How well do first-principles methods describe Tl2PbHfS4 (C2/c)?

Volume. Calculations give 25.23 Å³/atom with r²SCAN+rVV10. Measurements give 25.19 Å³/atom (296 K, diffraction).